DFT results

KO2Cl (Cmcm) by PBEsol (remark: without LO-TO splitting) -> top optical phonon 819 cm⁻¹
Al2GaZr (I4/mmm), at p = 20 GPa by SCAN -> density of states within about 0.2 eV of the Fermi level 0.281 states/eV per atom, mean Fermi velocity 7.084 10⁵ m/s
CuLuO2 (P6_3/mmc), (10-10) plane strained biaxially by -0.5% by SevenNet-l3i5 (machine-learned potential) -> volume 14.5 Å³ per atom
Pb4MgSe3S2 (Immm) by PBEsol -> elastic Debye temperature 207.6 K
LaBaTe2 (R-3m), +2% biaxial (0001) strain at constant perpendicular cell length by HSE06 (remark: without LO-TO splitting) -> top optical phonon 128 cm⁻¹
BiLiKRb (P2_1/m) by MS0 -> hole mass (harmonic mean over directions) 2.334 m_e, energy of mixing from Rb2LiBi and K2LiBi in the Cmcm structure 0.423 meV/atom
Pd2LiH (Fd-3m) by MACE-MPA-0 (machine-learned potential) -> shear modulus (Hill average) 6.11 GPa, Young's modulus (Hill average) 17.74 GPa, elastic constant C11 70.30 GPa, elastic constant C12 57.86 GPa, elastic constant C44 6.03 GPa, Poisson's ratio (Hill average) 0.452
AlGa2PtLa (Imm2) by r2SCAN -> density of states within about 0.2 eV of the Fermi level 0.448 states/eV per atom, Drude plasma energy (mean over directions) 4.566 eV, resistivity times mean free path, ρλ (mean over directions) 14.85 10⁻¹⁶ Ω m²
PbLaO2Br (I4mm), (001) plane strained biaxially by +2% by r²SCANh -> calculated smallest direct gap 4.128 eV
Ba2CuO3 (Immm) by mBEEF -> volume 17.3 Å³ per atom
InGa3P2As2 (Pm) by PBEsol (remark: without LO-TO splitting) -> top optical phonon 345 cm⁻¹
Ga2MgSiN4 (I-42m) by r²SCAN+D4 -> calculated band gap 3.31 eV
AlTa2C MAX phase, -3% biaxial (11-20) strain at constant perpendicular cell length by MS-PBEl -> density of states within about 0.2 eV of the Fermi level 0.299 states/eV per atom, energy relative to the unstrained cell 41.61 meV/atom, mean in-plane stress, positive in tension -16.40 GPa
ordered Si0.5Sn0.5 (P6_3mc), +2% biaxial (0001) strain at constant perpendicular cell length by GFN1-xTB (tight binding) (remark: without LO-TO splitting) -> top optical phonon 344 cm⁻¹
MoZrGe2Si2 (C2/m) by r2SCAN -> volume 15.9 Å³ per atom
Ir2Mg2P (P4/mbm) by PET-OMat-S (machine-learned potential) -> energy of formation -0.43 eV per atom
yuanjiangite (SnAu), uniaxial strain ε = +1% along [1-100] by SevenNet-l3i5 (machine-learned potential) -> volume 23.9 Å³ per atom [measured: unstrained SnAu (P63/mmc): volume = 22.35 Å³/atom (diffraction)]
Y3Ga (P4/mmm) by r2SCAN -> density 4.920 g/cm³, mean distance to the nearest neighbour 3.202 Å, lattice constant a 3.531 Å, lattice constant c 9.108 Å, mean distance from the Ga site to its 8 nearest neighbours 3.093 Å
ZrBaS3 (Cmmm) by PBEsol -> calculated band gap 0.45 eV [measured: ZrBaS3 (Pnma): band gap = 1.78 eV (powder, diffuse reflectance)]
TiTaSi (I4/mmm) by PBEsol -> energy of formation -0.63 eV per atom
IrKRbCsBr6 (F-43m) by r2SCAN -> mean electron mass 0.65 electron masses
ZnRuY2 (P4/mmm) by WC (remark: doubtful) -> mean Fermi velocity 4.474 10⁵ m/s
Ga2LaBaGe2 (P-3m1) by PBEsol -> volume 24.8 Å³ per atom
Ca4Bi2O (I4/mmm) by BLYP (remark: without LO-TO splitting) -> top optical phonon 283 cm⁻¹
VCa2O3 (Immm), uniaxial strain ε = -0.8% along [010] by PBEsol -> highest zone-centre vibration of the computed cell 501.1 cm⁻¹, largest spin moment on one atom 2.099 μB, energy relative to the unstrained cell 0.677 meV/atom, uniaxial stress, positive in tension -2.330 GPa
B2BrI5 (Pm) by PBEsol+D3(BJ) -> volume 32.8 Å³ per atom
MgScTi (P3m1), on the lattice of MgScZr by PBEsol -> density of states within about 0.2 eV of the Fermi level 1.172 states/eV per atom, mean Fermi velocity 1.450 10⁵ m/s, Drude plasma energy (mean over directions) 2.105 eV, Drude plasma energy (in the basal plane) 2.318 eV, Drude plasma energy (along c) 1.599 eV, resistivity times mean free path, ρλ (mean over directions) 21.06 10⁻¹⁶ Ω m²
BiKSe2 (R3m), at p = 3 GPa by GW (G₀W₀@r²SCAN) -> calculated band gap 1.88 eV [measured: BiKSe2 (R-3m) at ambient pressure: band gap = 1.09 eV (powder, diffuse reflectance)]
δ′-Ti2N (I41/amd), -2% biaxial strain in the (100) plane by PBEsol -> density of states within about 0.2 eV of the Fermi level 0.437 states/eV per atom, energy relative to the unstrained cell 12.73 meV/atom, mean in-plane stress, positive in tension -8.451 GPa
ZrHf2N2 (C2/m) by rev-vdW-DF2 -> volume 14.1 Å³ per atom
ZnRhTi (C2/c) by r²SCAN+SOC -> energy of formation -0.60 eV per atom
Pt2Hf (Fmmm) by HSE06 -> calculated band gap 0.00 eV